Formula; Symmetry; System; Functional; Remark; Result; observed
PtTe; -; nanosheet; LDA+SOC; -; density of states within about 0.2 eV of the Fermi level 0.588 states/eV per atom; -
Mg2PbSbBr3; No. 123; at 2 gigapascals; LDA; -; "lattice constant a 5.696 Å; lattice constant c 5.841 Å; density 5.409 g/cm³; mean distance to the nearest neighbour 2.848 Å; shortest distance from Mg to its first shell of neighbours 2.848 Å; longest distance from Mg to its first shell of neighbours 2.921 Å"; -
CoFe; Cmmm; -; EAM (force field); -; volume 11.4 Å³/atom; CoFe (Pm-3m): volume = 11.66 Å³/atom (diffraction)
SiC; No. 194; -; AM05; -; volume 8.3 Å³/atom; SiC (R3m): volume = 10.36 Å³/atom (diffraction)
Mn3IrN; No. 221; +1% equibiaxial strain in (001); LAK; doubtful; density of states within about 0.2 eV of the Fermi level 1.289 states/eV per atom; -
Ge2ZrSiO6; Pmm2; -; PBEsol; -; volume 12.1 Å³/atom; -
WMoS4; No. 187; -1% uniaxial deformation along [11-20]; r2SCAN; -; theoretical smallest direct gap 1.754 eV; unstrained WMoS4 (alloy, P63/mmc): smallest direct gap = 1.92 eV (80 K, reflectance)
Hg3SSeTe; P3m1; -; SevenNet-0 (machine-learned potential); -; lowest optical phonon at the zone centre (negative if imaginary) 16.58 cm⁻¹; -